Sr2CoSbO6 in P-1
functional: DFT-r2SCAN
atomic volume: 12.4 Å3/atom

CaNbO3 in P-1
functional: DFT-HSE06
calculated minimum direct band gap: 1.89 eV

InAlCl4 in Pnma
functional: DFT-r2SCAN
optical dielectric constant calculated with r2SCAN: 3.15

Y2Be2O5 in C2/c
functional: DFT-r2SCAN
net magnetic moment μ: 0.00 Bohr magnetons per atom

ClF3 in Imm2
functional: r2SCAN+rVV10
calculated bandgap energy: 2.62 eV

monoclinic Cu2SiS3
functional: DFT-HSE06
calculated bandgap energy: 2.51 eV
observed: band gap = 2.56 eV (powder)

VF3 in Imma
functional: DFT-r2SCAN
volume magnetization μ_0M: 0.40 T
min(E_non-FM) − E_FM: 13 meV per magnetic atom

VCoNi2 in Cmcm, no spin
functional: DFT-r2SCAN
ρ: 8.80 g/cm3
cohesive energy: 4.81 eV/atom
density of states at the Fermi level: 0.37 per eV per atom

CsCoF4 in P4/mmm
functional: r2SCAN+U
atomic volume: 16.4 Å3/atom
observed: CsCoF4 (I-4c2): volume = 16.57 Å³/atom (diffraction)

Rh2OsO6 in P4_2/mnm
functional: DFT-r2SCAN
ρ: 8.65 g/cm3
cohesive energy: 5.10 eV/atom
density of states at the Fermi level: 0.18 per eV per atom

ZrTiO4 in P2/c
functional: DFT-HSE06
net magnetic moment μ: 0.00 Bohr magnetons per atom

Mg2Ni12P7 in P-6
functional: DFT-r2SCAN
formation energy: -0.58 eV/atom

Li3AsF6 in P-1
functional: DFT-r2SCAN
net magnetic moment μ: 0.00 Bohr magnetons per atom

BaSmFe2O5 in P4/mmm
functional: r2SCAN+U
ρ: 6.75 g/cm3
energy relative to competing phases: 24 meV per atom

CsKNaP in P-6m2
functional: LAK
net magnetic moment μ: 0.00 Bohr magnetons per atom

FeNiSi in Pnma
functional: DFT-r2SCAN
atomic volume: 11.4 Å3/atom